First-principles data

Compound, Space group, Case, observed, Theory, Result
TlLaBr6, F222, -, -, r2SCAN+rVV10, magnetization M 0.00 μ_B/atom
NaLiAgSb, F-43m, -, -, DFT-HSE06, atomic volume 20.2 Å³/atom
TaFe3B2, P6/mmm, -, -, DFT-PBE, calculated band gap 0.00 eV
La2SbAs, I41/amd, -, -, DFT-r2SCAN, atomic volume 32.6 Å³/atom
CaSn(BO3)2, R-3, start: r²SCAN, -, GW (G0W0 from r2SCAN), calculated band gap 7.02 eV
CaCrF4, Fddd, -, -, r2SCAN+U, enthalpy of formation -3.46 eV/atom
PdPtS2, P-4m2, -, -, DFT-r2SCAN, enthalpy of formation -0.50 eV/atom
Li3SbSe4, P-43m, -, -, HSE06 with spin-orbit coupling, HSE06 band gap including spin-orbit coupling 2.89 eV; VB-edge spin splitting Δ_v from HSE06 4 meV; HSE06 valence-band-edge Rashba constant 0.09 eV Å; single-axis spin fraction at the valence band edge in HSE06 50 %; overall single-axis fraction of the VBM spin texture (HSE06) 33 %; CB-edge spin splitting Δ_c from HSE06 0.000 meV
Ni2Mn3V3O12, P1, -, -, r2SCAN+rVV10, atomic volume 9.8 Å³/atom
Rb2LuInBr6, Pc, -, -, r2SCAN+rVV10, enthalpy of formation -1.78 eV/atom
Al2VBO6, Pnma, -, -, r2SCAN+U, enthalpy of formation -3.01 eV/atom
KMo3S3, P63/m, -, -, "derived from a Pourbaix diagram (r2SCAN, with tabulated energies of ions and oxides)", maximum aqueous decomposition free energy per molybdenum atom between −0.2 and 0.2 V at pH 0 1.15 eV
KCoO2, P3121, -, -, r2SCAN linear response, magnon bandwidth from linear-response theory 138 meV; Weiss temperature from linear-response exchange parameters -850 K; spin-wave velocity (linear response) 43.3 km/s
Ba4NI2Cl3, C2, -, -, DFT-r2SCAN, enthalpy of formation -2.15 eV/atom
trigonal cesium antimony bromide, P-3m1, -, -, DFT-r2SCAN, mass density 4.18 g/cc; cohesive energy of the solid 2.72 eV/atom
Ba2SrHf2O7, I4/mmm, -, -, PBE0, calculated minimum direct band gap 6.07 eV; mass density 7.42 g/cc; energy above the convex hull of competing phases 34 meV per atom
MoClF2, Cc, -, -, r2SCAN+U, enthalpy of formation -2.23 eV/atom
ZrFeB, P4/nmm, -, -, DFT-PBE, atomic volume 12.7 Å³/atom
MnFeSe2, P-4m2, -, -, DFT-r2SCAN, calculated band gap 0.48 eV
LaMoO3, R-3c, -, -, "r2SCAN linear response, mean field", Néel temperature in the mean-field approximation (linear response) 811 K
La2FeO2S2, Ibam, -, -, DFT-r2SCAN, largest atom-resolved magnetic moment 3.27 μ_B; saturation magnetic polarisation J_s 0.00 T; energy of the lowest non-ferromagnetic order relative to the ferromagnetic state -4 meV per magnetic atom
Sc4Zr3O12, R3, -, -, DFT-r2SCAN, magnetization M 0.00 μ_B/atom
Na7O2Cl3, I4/mmm, -, -, DFT-r2SCAN, magnetization M 0.00 μ_B/atom
ZrSiSb, P4/nmm, -, -, DFT-PBE, atomic volume 20.5 Å³/atom
HgVO3, C2/m, -, -, DFT-r2SCAN, atomic volume 15.5 Å³/atom
ZrAl3C3, P-6m2, -, -, DFT-r2SCAN, enthalpy of formation -0.43 eV/atom
CdP2, Pna21, -, "density = 4.19 g/cm³ (α, single crystal, directly measured density)", r2SCAN+rVV10, mass density 4.18 g/cc; energy above the convex hull of competing phases -28 meV per atom; cohesive energy of the solid 2.98 eV/atom
Tl4Ca3Mn2S7, P3m1, -, -, DFT-r2SCAN, enthalpy of formation -1.34 eV/atom
Sr2FeAlO5, Ima2, -, -, r2SCAN+U, atomic volume 12.8 Å³/atom
MnO(OH), Cm, -, -, r2SCAN+U+rVV10, calculated minimum direct band gap 1.73 eV
MnFe2ReO6, R3, -, -, r2SCAN+U, magnetization M 0.20 μ_B/atom
Ce2Co3Si, P63/mmc, -, -, DFT-PBE, atomic volume 15.4 Å³/atom